First-principles data

Fe₂AlMoO₆ (space group R3) by HSE06 -> formation energy per atom -2.06 eV/atom
CaFeRuO₄ (space group P2₁/c) by r2SCAN+U -> V/N 10.8 Å3/atom
Sr₃O₂(SO₄) (space group Ccce) by r2SCAN+rVV10 -> ρ_calc 4.41 g cm⁻³, decomposition energy (negative if stable) 52 meV per atom, cohesive energy (E_coh) 5.26 eV/atom
RuTaO₄ (space group I4₁md) by HSE06 -> theoretical bandgap energy 1.44 eV
Cr₂NiIn (space group Cmm2) by r2SCAN -> ρ_calc 7.57 g cm⁻³, decomposition energy (negative if stable) 89 meV per atom, cohesive energy (E_coh) 3.53 eV/atom, total density of states (TDOS) at EF 0.36 per eV per atom
MgZnS₂ (space group Pna2₁) by r2SCANh -> V/N 21.1 Å3/atom
Yb₂MoN₄ (space group P2₁2₁2) by r2SCAN -> total magnetic moment per atom 0.00 Bohr magnetons per atom
InAlSb2 (space group P-4m2) by r2SCAN+rVV10 -> bulk modulus K 52 GPa
Zr₂Co₂In (space group P4/mbm) by r2SCAN -> bulk modulus K 122 GPa
Al₂MoO₅ (space group Pnnm) by r2SCAN -> V/N 11.8 Å3/atom
LiCo₂Rh (space group Pm) by r2SCAN -> V/N 11.9 Å3/atom
IrPtSnSiSb (space group Cmc21) by r2SCAN+rVV10 -> total magnetic moment per atom 0.00 Bohr magnetons per atom
KZn₂Po₂ (space group P1̄) by r2SCAN -> V/N 33.2 Å3/atom
rocksalt magnesium selenide by r2SCAN -> formation energy per atom -1.46 eV/atom; vs experiment: formation enthalpy = -272 kJ/mol (NaCl type (B1), 298 K)
magnesium polonide (MgPo) (space group F4̄3m) by r2SCAN -> modulus of elasticity in shear 12 GPa, Young modulus 31 GPa
MnFe2Ir (space group Amm2) by r2SCAN -> modulus of elasticity in shear 96 GPa, Young modulus 247 GPa
hexagonal FeInO₃ by r2SCAN -> stabilisation energy of the lowest-energy order found (collinear or non-collinear) with respect to the candidate's own magnetic order 9.8 meV per magnetic atom, frozen-geometry noncollinear (NCL) energy gain 17.7 meV per magnetic atom, angle between the closest noncollinear magnetic moments 120 degrees, E(lowest collinear) − E(noncollinear) 9.7 meV per magnetic atom, noncoplanar stabilization energy relative to the most stable coplanar or collinear spin configuration 0.0 meV per magnetic atom, stabilization energy of the lowest collinear or noncollinear state relative to the ferromagnet 282 meV per magnetic atom
Sr₃Fe₂O₅F₂ (space group I4/mmm) by r2SCAN -> largest local moment 3.60 μB, saturation magnetic polarisation Js 0.00 T, energy by which FM order is favored over the best competing order -390 meV per magnetic atom
CsMg(BF4)3 (space group R3c) by HSE06 -> theoretical bandgap energy 10.27 eV
copper(II) oxide (CuO) (space group C2/c) by HSE06 -> theoretical direct band gap 3.28 eV, ρ_calc 6.56 g cm⁻³, decomposition energy (negative if stable) 48 meV per atom; vs experiment: CuO (tenorite, C2/c): density = 6.51 g/cm³ (X-ray density)
TiSi₂N₄ (space group Fd3̄m) by r2SCAN -> total magnetic moment per atom 0.00 Bohr magnetons per atom
In₃Al₂N₅ (space group P2₁) by r2SCAN -> formation energy per atom -0.69 eV/atom
LaMoN₃ (space group R3c) by r2SCAN, harmonic -> r2SCAN frequency of the lowest optical mode at Γ (negative values denote imaginary frequencies) 93 cm-1, highest Γ-point phonon frequency without LO-TO splitting (r2SCAN) 942 cm-1, r2SCAN minimum phonon frequency ω_min over cell-doubling modes (< 0 if imaginary) 72 cm-1, wavenumber of the largest imaginary mode at the r²SCAN level (written as negative, 0 if absent) 0 cm-1, maximum phonon wavenumber at the r2SCAN level 942 cm-1, average phonon frequency ⟨ω⟩ calculated with r2SCAN 354 cm-1
trimagnesium diphosphide (Mg₃P₂) (space group P4₂/nmc) by r2SCAN+rVV10 -> V/N 21.6 Å3/atom; vs experiment: Mg3P2 (Pn-3m): volume = 20.75 Å³/atom (diffraction)